Computed values

## potassium bisulfate (Pna2₁)
DFT-r2SCAN results
electronic dielectric permittivity εel (r2SCAN meta-GGA): 2.21

## Sr2MnReO6 (P21/c)
DFT-r2SCAN results
density ρ: 6.73 g/cm3
decomposition energy (negative if stable): 1 meV atom⁻¹
E_coh per atom: 5.64 eV atom⁻¹
electronic density of states at the Fermi level N(EF): 0.30 per eV per atom

## Ni₂CoV (Cmcm)
DFT-r2SCAN results
total magnetic moment per atom: 0.00 μ_B/atom

## Mn2Ga2S5 (P-3m1)
DFT-PBE results
atomic volume: 21.4 Å³/atom

## IrOF₃ (Cc)
DFT-r2SCAN results
formation energy per atom: -1.31 eV atom⁻¹

## NbMnI₄ (P3̄m1)
r2SCAN+U+rVV10 results
density ρ: 5.41 g/cm3

## AlSeI (Pca2₁)
HSE06+D3 results
theoretical direct band gap: 3.92 eV
density ρ: 4.13 g/cm3
decomposition energy (negative if stable): 2 meV atom⁻¹
experiment: AlSeI (monoclinic, P21/m): density 3.3 g/cm³

## quartz-type boron arsenate
DFT-r2SCAN results
shear modulus G: 66 GPa
E-modulus: 158 GPa

## Mn₂OF₂ (Cc)
DFT-r2SCAN results
formation energy per atom: -2.45 eV atom⁻¹

## gamma-indium monoselenide
DFT-r2SCAN results
electronic dielectric permittivity εel (r2SCAN meta-GGA): 6.71
experiment: electronic permittivity 7 (layered, along c, reflectivity)

## lithium thiogallate (I4̄2d)
an optimally tuned hybrid (PBE-based) results
optimally tuned αSR: 32.8 %
Wannier spread Ω of the orbital used for tuning: 1.85 Å²

## SrHF₃ (P4/nmm)
DFT-PBE results
formation energy per atom: -3.02 eV atom⁻¹

## Fe₅Hf (F4̄3m), transition: Curie
PBE force theorem results
force-theorem Weiss temperature: 1772 K
magnon bandwidth from the magnetic force theorem: 554 meV
Dsw (magnetic force theorem): 525 meV Å²

## Re₃As₇ (Im3̄m)
DFT-PBE results
density ρ: 10.38 g/cm3
decomposition energy (negative if stable): -14 meV atom⁻¹
E_coh per atom: 4.49 eV atom⁻¹
electronic density of states at the Fermi level N(EF): 0.67 per eV per atom

## Li2Pb2CuB4O10 (C2/c)
DFT-r2SCAN results
atomic volume: 12.1 Å³/atom

## dimolybdenum nitride (Fd3̄m)
DFT-r2SCAN results
density ρ: 9.52 g/cm3
E_coh per atom: 5.63 eV atom⁻¹
electronic density of states at the Fermi level N(EF): 0.57 per eV per atom
experiment: Mo2N (cubic, Fm-3m): density 9.46 g/cm³ (298 K)